Simulation summary

AuSbO2 in R-3m was studied in DFT (PBE), where its density of states within about 0.2 eV of the Fermi energy equals 0.574 states/eV per atom and its Fermi-surface average of v_F equals 3.506 10⁵ m/s.
Within r2SCAN meta-GGA, VTaN2 in Amm2, orthorhombic ((001) in-plane biaxial strain of -0.8%) is found to have a maximum first-shell bond length around nitrogen of 2.204 Å and a strain perpendicular to the (001) plane of 0.456 %.
Al3PAsSb in P3m1, trigonal (at a pressure of 8 GPa) was studied in PBEsol+D3, where its V/N equals 21.8 Å³/atom.
Within PBE+D3(BJ), Ga2Ag2SSe3 in P3m1, trigonal (at the lattice parameters of In2Ga2SSe3) is found to have a density of states within about 0.2 eV of the Fermi energy of 0.406 states/eV per atom.
iron monophosphide in Pnma, orthorhombic (at the lattice parameters of FeAs) was studied in r2SCAN meta-GGA, where its maximum spin magnetic moment on a single atom equals 2.045 Bohr magnetons. Experiment gives unstrained FeP (MnP type, Pnma) an ordered moment of 0.41 μB (for Fe, double-helix order).
W2MoTa in F-43m, cubic (at the lattice parameters of TaNbW2) was studied in DFT (PBEsol), where its density of states within about 0.2 eV of the Fermi energy equals 0.435 states/eV per atom and its Fermi-surface average of v_F equals 7.394 10⁵ m/s.
Within B3LYP, zinc-blende CdTe in F-43m is found to have a calculated band-gap energy of 1.54 eV. Experiment gives it a band gap of 1.5 eV (zinc blende).
half-Heusler NiZrGe was studied in DFT (PBE), where its effective mass of electrons equals 0.67 mₑ.
Ru2BiAsO6 in R3, rhombohedral ((0001) in-plane biaxial strain of -0.5%) was studied in DFT (PBEsol), where its calculated band-gap energy equals 0.00 eV.
L12 MnPd3 was studied in MACE-MPA-0 (machine-learned potential), where its V/N equals 15.4 Å³/atom. Measurements on MnPd3 (I4/mmm) find a volume of 14.83 Å³/atom (diffraction).
Within DFT-LDA, copper aluminum ditelluride in P3m1, trigonal (at a pressure of 2 GPa) (remark: without LO-TO splitting) is found to have an ω_max(Γ) of 381 cm^-1.
TiZrBa2O6 in P4/mmm, tetragonal ((110) in-plane biaxial strain of -3%) was studied in DFT (PBE), where its ΔE vs. the undeformed cell equals 28.42 meV atom⁻¹ and its average in-plane stress (tensile positive) equals -11.25 GPa.
Within DFT (PBE), antiperovskite Mn3GaC in Pm-3m (spins ferromagnetic) is found to have a unit-cell edge length a of 3.809 Å, a calculated density of 7.410 g/cm^3 and a ⟨d_NN⟩ of 2.062 Å. When Mn3GaC (Pm-3m) is measured, a = 3.899 Å (powder, diffraction).
In2AsSb in P3m1 was studied in r2SCAN meta-GGA, where its V/N equals 31.8 Å³/atom.
Within PBE+U, Sr4Fe6O13 in Fmm2 is found to have a maximum spin magnetic moment on a single atom of 4.210 Bohr magnetons.
Within PW91, ZrCuSi2 in P4/nmm (-3% biaxial strain in the (001) plane, other dimensions held) is found to have a density of states within about 0.2 eV of the Fermi energy of 0.361 states/eV per atom.